Computed values

Formula	Symmetry	System	Method	Volume per atom [Å³/atom]	experiment
Ag2I3	R-3c	at 8 GPa	MACE-MPA-0 (machine-learned potential)	27.2	-
Ni$_{3}$PtSi$_{4}$	R3	under biaxial strain of -3% in the (0001) plane	PET-OMAD-S (machine-learned potential)	11.8	-
CrWB$_{8}$	C2/m	-	PBE	8.1	-
TiVHfN$_{3}$	P$\bar{3}$m1	P$\bar{3}$m1-ordered, unlike-pair fraction 0%	PBEsol	9.7	-
VC	P-6m2	-	GFN1-xTB (tight binding)	8.9	VC (Fm-3m): volume 9.14 Å³/atom (diffraction)
ZnSe	P4/nmm	-	r2SCAN+rVV10	22.2	ZnSe (F-43m): volume 22.76 Å³/atom (diffraction)
AuI (gold(I) iodide)	P4$_{2}$/ncm	-	vdW-DF-C09	30.4	volume 32.48 Å³/atom (diffraction)
MoCSi	I4mm	-1.6% biaxial strain in the (001) plane	PBEsol	11.1	-
D019 GaTi$_{3}$	P6$_{3}$/mmc	+1.5% [11$\bar{2}$0] uniaxial strain	PET-MAD-S 1.6+D3(BJ) (machine-learned potential)	16.0	unstrained GaTi3 (P63/mmc): volume 16.54 Å³/atom (diffraction)
half-Heusler NiTiSi	-	-	PBEsol	14.0	NiTiSi (Pnma): volume 13.19 Å³/atom (diffraction)
Ga$_{2}$PbO$_{4}$	Cc	under biaxial strain of +1.5% in the (001) plane	LDA	14.9	unstrained Ga2PbO4 (P1): volume 15.07 Å³/atom (diffraction)
GaInO$_{3}$	Cm	-	PET-OMAD-S (machine-learned potential)	12.0	GaInO3 (P63/mmc): volume 11.42 Å³/atom (diffraction)